| Compound | Space group | Theory | Volume per atom [Å^3/atom] | measured |
|---|---|---|---|---|
| InTiNbN4 | Ima2 | DFT-r2SCAN | 12.4 | - |
| trigonal Ag₆ClF₂ | P-3m1, no. 164 | r2SCAN+rVV10 | 16.0 | - |
| hexagonal intermetallic LaPtIn | P-62m, no. 189 | DFT-r2SCAN | 24.0 | - |
| orthorhombic Tl₃I₂Br | Cmmm, no. 65 | r2SCAN+rVV10 | 38.4 | - |
| rhombohedral calcium ferrate(IV) | R-3c, no. 167 | r2SCAN+U | 10.7 | - |
| 15R-zinc(II) sulfide | R3m, no. 160 | DFT-r2SCAN | 19.6 | volume = 19.85 Å³/atom (15-layer polytype, diffraction) |
| triclinic HfSeS₂ | P-1, no. 2 | HSE06+D3 | 20.4 | - |
| V5Pt | C2/m | DFT-r2SCAN | 13.4 | - |
| rhombohedral intermetallic Hf₂Mo₃Zn | R-3m, no. 166 | DFT-r2SCAN | 17.4 | - |
| monoclinic Na₃Lu₂P₃O₁₂ | C2/c, no. 15 | DFT-r2SCAN | 13.5 | - |
| ScAl3O6 | P1 | DFT-PBEsol | 13.7 | - |
| MgGeI4 | P21/m | r2SCAN+rVV10 | 35.0 | - |
| tetragonal Zn₂PCl | P-4m2, no. 115 | r2SCAN+rVV10 | 21.3 | - |
| trigonal copper zirconium sulfide (CuZrS₂) | P3m1, no. 156 | DFT-r2SCAN | 18.1 | - |
| tetragonal lanthanum cobalt germanide (LaCo₂Ge₂) | I4/mmm, no. 139 | DFT-PBEsol | 16.5 | - |
| triclinic CuSb₅S₈ | P-1, no. 2 | r2SCAN+rVV10 | 23.7 | - |